orthorhombic Ba3MnNbO7 in Aea2; PBE+U; a-axis length: 5.797 Å; length of lattice vector b: 5.797 Å; cell parameter along the c axis: 21.92 Å
trigonal MgZnSSe in P3m1, pressure: 1.5 GPa; r²SCAN; a-axis length: 3.967 Å; cell parameter along the c axis: 13.02 Å; D_calc: 3.756 g/cm^3; mean nearest-neighbour (NN) spacing: 2.390 Å; shortest Zn nearest-neighbour distance: 2.318 Å; d_max from Zn to its first coordination shell: 2.439 Å
orthorhombic HfCO4 in Pmmm, pressure: 5 GPa; r²SCAN; a-axis length: 2.824 Å; length of lattice vector b: 6.174 Å; cell parameter along the c axis: 6.751 Å; D_calc: 7.182 g/cm^3; mean nearest-neighbour (NN) spacing: 1.802 Å; C-site bond length averaged over the 6 nearest neighbours: 1.830 Å
rhombohedral CrBr3; rev-vdW-DF2; a-axis length: 6.322 Å; cell parameter along the c axis: 18.22 Å; D_calc: 4.609 g/cm^3; mean nearest-neighbour (NN) spacing: 2.503 Å; shortest Br nearest-neighbour distance: 2.503 Å; d_max from Br to its first coordination shell: 2.505 Å; vs measured: a = 6.27, c = 18.269 Å (rhombohedral layered, 300 K, hexagonal setting, X-ray powder diffraction), density 4.63 g/cm³
C14 TiZn2 in P63/mmc, +3% equibiaxial strain in (0001); PBEsol; a-axis length: 5.131 Å; cell parameter along the c axis: 7.854 Å; D_calc: 6.625 g/cm^3; mean nearest-neighbour (NN) spacing: 2.596 Å; d_max from Ti to its first coordination shell: 3.154 Å; out-of-plane strain ε⊥ for the (0001) orientation: -2.083 %; vs measured: unstrained TiZn2 (hexagonal, P63/mmc): a = 5.074, c = 8.227 Å
ScAlO3 in Cm, -3.6% uniaxial strain along [001]; PBEsol; a-axis length: 12.77 Å; length of lattice vector b: 3.105 Å; cell parameter along the c axis: 5.702 Å; D_calc: 3.668 g/cm^3; mean nearest-neighbour (NN) spacing: 1.855 Å; shortest O nearest-neighbour distance: 1.760 Å; vs measured: unstrained ScAlO3 (perovskite, Pnma): density 4.28 g/cm³
alpha-NaOH in Cmcm; PBE; a-axis length: 3.436 Å; cell parameter along the c axis: 3.421 Å; D_calc: 1.971 g/cm^3; vs measured: a = 3.404 Å (alpha, orthorhombic, 300 K, Cmcm setting, synchrotron powder X-ray diffraction, on the paper's own axes), density 2.03 g/cm³
WMoAl10 in P312; PBE; a-axis length: 4.910 Å; cell parameter along the c axis: 8.882 Å; D_calc: 4.921 g/cm^3; mean nearest-neighbour (NN) spacing: 2.753 Å; shortest Mo nearest-neighbour distance: 2.749 Å; d_max from Mo to its first coordination shell: 2.835 Å
rhombohedral Au2In3Sb in R3m, -1.5% equibiaxial strain in (0001); PBEsol; a-axis length: 4.579 Å; cell parameter along the c axis: 23.53 Å; D_calc: 10.03 g/cm^3; mean nearest-neighbour (NN) spacing: 2.831 Å; shortest Sb nearest-neighbour distance: 2.858 Å; d_max from Sb to its first coordination shell: 2.893 Å
trigonal MoHfP2 in P-3m1, [11-20] axis strained uniaxially by +1.2%; PBE; a-axis length: 3.321 Å; cell parameter along the c axis: 6.730 Å; D_calc: 8.627 g/cm^3; mean nearest-neighbour (NN) spacing: 2.522 Å; shortest Mo nearest-neighbour distance: 2.489 Å; d_max from Mo to its first coordination shell: 2.494 Å
orthorhombic CoNi3Si4 in Pmc21, +2.4% equibiaxial strain in (001); PBE; a-axis length: 3.315 Å; length of lattice vector b: 11.73 Å; cell parameter along the c axis: 5.101 Å; D_calc: 5.815 g/cm^3; mean nearest-neighbour (NN) spacing: 2.293 Å; shortest Si nearest-neighbour distance: 2.270 Å
tetragonal ZrO2, -1.6% equibiaxial strain in (001); PBEsol; a-axis length: 3.529 Å; cell parameter along the c axis: 5.215 Å; D_calc: 6.299 g/cm^3; mean nearest-neighbour (NN) spacing: 2.061 Å; shortest O nearest-neighbour distance: 2.061 Å; d_max from O to its first coordination shell: 2.061 Å; vs measured: unstrained ZrO2 (P42/nmc): a = 3.599, c = 5.159 Å (powder X-ray diffraction); unstrained ZrO2 (tetragonal, P42/nmc): density 6.1 g/cm³
tetragonal Sb2TiAlO6 in I4/m, pressure: 12 GPa; LDA; a-axis length: 5.173 Å; cell parameter along the c axis: 7.645 Å; D_calc: 6.727 g/cm^3; mean nearest-neighbour (NN) spacing: 1.963 Å; Sb-site bond length averaged over the 8 nearest neighbours: 2.468 Å
hexagonal Ta2NbWC4 in P-6m2, -1% equibiaxial strain in (0001); r²SCAN; a-axis length: 2.983 Å; cell parameter along the c axis: 11.49 Å; D_calc: 12.87 g/cm^3; mean nearest-neighbour (NN) spacing: 2.222 Å; shortest C nearest-neighbour distance: 2.199 Å; d_max from C to its first coordination shell: 2.285 Å
monoclinic MoSi3C4 in Cm, [001] axis strained uniaxially by -3%; PBE; a-axis length: 20.90 Å; length of lattice vector b: 3.179 Å; cell parameter along the c axis: 5.359 Å; D_calc: 4.295 g/cm^3; mean nearest-neighbour (NN) spacing: 1.900 Å; shortest C nearest-neighbour distance: 1.855 Å
monoclinic ordered GeS0.25Se0.75 in Pm; rev-vdW-DF2; a-axis length: 8.726 Å; length of lattice vector b: 3.840 Å; cell parameter along the c axis: 10.90 Å; D_calc: 5.087 g/cm^3; mean nearest-neighbour (NN) spacing: 2.549 Å; conventional unit-cell parameter β: 90.07 degrees
orthorhombic TiIrO4 in Cmmm; PBEsol; a-axis length: 6.403 Å; length of lattice vector b: 6.442 Å; cell parameter along the c axis: 3.058 Å; D_calc: 8.007 g/cm^3; mean nearest-neighbour (NN) spacing: 1.968 Å; shortest Ti nearest-neighbour distance: 1.966 Å
rhombohedral Nb3Ta3PtAl in R3, +0.75% equibiaxial strain in (0001); r²SCAN; a-axis length: 7.372 Å; cell parameter along the c axis: 8.894 Å; D_calc: 12.42 g/cm^3; mean nearest-neighbour (NN) spacing: 2.654 Å; shortest Pt nearest-neighbour distance: 2.870 Å; d_max from Pt to its first coordination shell: 2.912 Å
tetragonal Fe5B2Si in I4/mcm; PBE; a-axis length: 5.504 Å; cell parameter along the c axis: 10.29 Å; vs measured: a = 5.54, c = 10.32 Å (Cr5B3 type)
trigonal Cu3Zn3OS5 in P3m1; PBE+D3(BJ); a-axis length: 3.718 Å; cell parameter along the c axis: 17.45 Å; D_calc: 4.473 g/cm^3; mean nearest-neighbour (NN) spacing: 2.141 Å; shortest S nearest-neighbour distance: 1.655 Å; d_max from S to its first coordination shell: 2.365 Å
monoclinic TiMo2SnS8 in C2/m; r²SCAN; a-axis length: 11.79 Å; length of lattice vector b: 6.646 Å; cell parameter along the c axis: 7.399 Å; D_calc: 4.140 g/cm^3; mean nearest-neighbour (NN) spacing: 2.431 Å; conventional unit-cell parameter β: 121.7 degrees
monoclinic NbMo3 in P2/m; PBEsol; a-axis length: 2.749 Å; length of lattice vector b: 4.463 Å; cell parameter along the c axis: 5.228 Å; D_calc: 10.01 g/cm^3; mean nearest-neighbour (NN) spacing: 2.723 Å
rhombohedral BiSbSe2Te in R3m; PBE+D3(BJ); a-axis length: 4.171 Å; cell parameter along the c axis: 28.76 Å; D_calc: 7.086 g/cm^3; mean nearest-neighbour (NN) spacing: 2.907 Å; shortest Sb nearest-neighbour distance: 2.824 Å; d_max from Sb to its first coordination shell: 3.138 Å; vs measured: a = 4.16, c = 29.41 Å (powder XRD of crushed crystals)
rhombohedral ordered Sc0.8In0.2N in R-3m, +2% equibiaxial strain in (0001); r²SCAN; a-axis length: 3.282 Å; cell parameter along the c axis: 38.80 Å; D_calc: 5.018 g/cm^3; mean nearest-neighbour (NN) spacing: 2.285 Å; shortest In nearest-neighbour distance: 2.333 Å; d_max from In to its first coordination shell: 2.333 Å
Co in Fm-3m; PBE; a-axis length: 3.518 Å; vs measured: a = 3.545 Å (α, fcc, above 422 C)
rutile-type CrO2, [001] axis strained uniaxially by +1%; PBEsol; a-axis length: 4.382 Å; cell parameter along the c axis: 2.919 Å; D_calc: 4.977 g/cm^3; mean nearest-neighbour (NN) spacing: 1.882 Å; shortest O nearest-neighbour distance: 1.882 Å; d_max from O to its first coordination shell: 1.900 Å; vs measured: unstrained CrO2 (P42/mnm): a = 4.419, c = 2.912 Å (quoted from Porta et al.), density 4.8 g/cm³ (powder)
orthorhombic ordered Ta1.5Nb0.5O5 in Amm2, [100] axis strained uniaxially by +1%; PBEsol; a-axis length: 7.214 Å; length of lattice vector b: 7.150 Å; cell parameter along the c axis: 9.431 Å; D_calc: 5.433 g/cm^3; mean nearest-neighbour (NN) spacing: 1.868 Å; shortest Nb nearest-neighbour distance: 1.854 Å
tetragonal GeScSbSe4 in I-4m2, [001] axis strained uniaxially by +1.2%; PBEsol; a-axis length: 5.550 Å; cell parameter along the c axis: 11.07 Å; D_calc: 5.407 g/cm^3; mean nearest-neighbour (NN) spacing: 2.729 Å; shortest Ge nearest-neighbour distance: 2.775 Å; d_max from Ge to its first coordination shell: 2.869 Å
tetragonal BaNd2MnS5 in I4/mcm; PBE; a-axis length: 7.912 Å; cell parameter along the c axis: 13.66 Å; vs measured: a = 7.858, c = 13.781 Å (diffraction)
Zn2Mn3O8 in C2/m; PBEsol; a-axis length: 9.692 Å; length of lattice vector b: 5.659 Å; cell parameter along the c axis: 4.893 Å; D_calc: 5.354 g/cm^3; mean nearest-neighbour (NN) spacing: 1.884 Å; conventional unit-cell parameter β: 101.8 degrees; vs measured: Zn2Mn3O8 (ordered spinel): density 5.06 g/cm³ (X-ray density)
orthorhombic Sr3Fe8B6 in Fmmm; PBE; a-axis length: 5.247 Å; length of lattice vector b: 9.754 Å; cell parameter along the c axis: 16.46 Å
HfWVC3 in P-3m1, at 5 GPa; PBE; a-axis length: 3.091 Å; cell parameter along the c axis: 15.15 Å; D_calc: 11.90 g/cm^3; mean nearest-neighbour (NN) spacing: 2.164 Å; shortest C nearest-neighbour distance: 2.104 Å; d_max from C to its first coordination shell: 2.265 Å